Calculated properties

| formula | space group | case | theory | remark | volume [Å³ per atom] | observed |
|---|---|---|---|---|---|---|
| tetragonal FeNiPt$_2$ | P4/mmm | - | EAM (force field) | - | 12.7 | - |
| hexagonal Fe$_6$Ge$_6$Zr | P6/mmm | - | DFT-PBE | - | 13.8 | volume = 13.59 Å³/atom (diffraction) |
| La3TiAl2O9 | P4/mmm | +1% biaxial strain in the (001) plane | DFT-PBEsol | - | 11.4 | - |
| orthorhombic disilver sulfide | Cmcm | under biaxial strain of -1% in the (001) plane | RPBE | - | 22.9 | unstrained Ag2S (P21/c): volume = 18.90 Å³/atom (diffraction) |
| tetragonal Fe$_2$Mn$_9$Pt | P4/mmm | +3% strain applied along the [100] axis | DFT (LDA) | - | 10.5 | - |
| monoclinic ordered CdS$_{0.5}$Se$_{0.5}$ | Cm | - | PET-MAD-S 1.6 (machine-learned potential) | - | 27.0 | - |
| cubic FeNi$_2$Te$_4$ | Fd$\bar{3}$m | - | DFT (LDA) | - | 20.6 | - |
| tetragonal O$_2$SnZn | P4/nmm | - | DFT (LDA) | - | 15.8 | - |
| trigonal Al$_3$Pt$_2$ | P$\bar{3}$m1 | - | DFT-r2SCAN | - | 15.9 | - |
| CoNiSi4 | R-3m | +0.75% uniaxial strain along [0001] | DFT (LDA) | - | 12.4 | - |
| rhombohedral AlInO$_3$ | R3c | under biaxial strain of +3% in the (0001) plane | DFT-PBE | - | 11.0 | - |
| orthorhombic Ni$_3$Ru$_5$ | Pmm2 | under biaxial strain of -3.6% in the (001) plane | PET-OMat-S (machine-learned potential) | - | 12.3 | - |
| tetragonal B$_2$Mo$_5$Si | I4/mcm | under biaxial strain of -2.4% in the (001) plane | MACE-MPA-0 (machine-learned potential) | - | 12.3 | unstrained B2Mo5Si (I4/mcm): volume = 12.47 Å³/atom (diffraction) |
| anti-NiAs-type rhodium monoboride | - | - | MACE-MPA-0 (machine-learned potential) | - | 10.2 | - |
| trigonal C$_6$HfSi$_5$ | P3m1 | - | GFN1-xTB (tight binding) | - | 12.1 | - |
| cubic Ge$_6$Hf$_4$Ni$_7$ | Im$\bar{3}$m | under biaxial strain of +4.5% in the (001) plane | SevenNet-0 (machine-learned potential) | - | 15.0 | - |
| Ru4IrCu3Al6 | Amm2 | - | DFT-r2SCAN | - | 13.1 | - |
| AlNbAs2Cl2 | P2/m | - | rev-vdW-DF2 | - | 21.2 | - |
| hexagonal CaGa$_2$ | P6/mmm | - | DFT-PBE | - | 22.8 | - |
| trigonal AlAsInSb | P3m1 | - | DFT-PBEsol | - | 28.5 | - |
| B1 cadmium monoxide | - | - | DFT-r2SCAN | - | 13.2 | volume = 12.94 Å³/atom (diffraction) |
| ZrTiO4 | P21212 | - | PET-OMat-S (machine-learned potential) | - | 11.6 | - |
| Ba3TaTi2O9 | P4/mmm | - | DFT-PBE | - | 13.4 | - |
| trigonal ordered Cd$_{0.5}$Zn$_{0.5}$S | P3m1 | under biaxial strain of -1.2% in the (10$\bar{1}$0) plane | revPBE | - | 23.7 | - |
| trigonal NbS$_4$Sb | P3m1 | - | PBE+D3(BJ) | - | 20.7 | - |
| tetragonal AlCo$_6$InN$_2$ | P4/mmm | - | DFT-PBEsol | - | 10.4 | - |
| orthorhombic CGe$_3$Si$_4$ | Amm2 | -1% strain applied along the [010] axis | DFT-PBEsol | - | 18.2 | - |
| B2 TiZn | - | under biaxial strain of -1.6% in the (001) plane | WC | - | 14.7 | - |
| hexagonal Au$_3$Sn | P$\bar{6}$m2 | at p = 10 GPa | PET-MAD-S 1.6 (machine-learned potential) | - | 18.1 | - |
| R8 germanium | R$\bar{3}$ | at p = 2.5 GPa | Tersoff (force field) | doubtful: it relaxed to a cell whose proportions differ from the given one's by over 8% | 20.0 | Ge (Fd-3m) at ambient pressure: volume = 22.63 Å³/atom (diffraction) |
| In2GaAlN4 | Pm | - | PET-OMat-S (machine-learned potential) | - | 13.6 | - |
| monoclinic ordered InP$_{0.6}$As$_{0.4}$ | Cm | - | PET-OMAD-S (machine-learned potential) | - | 26.5 | - |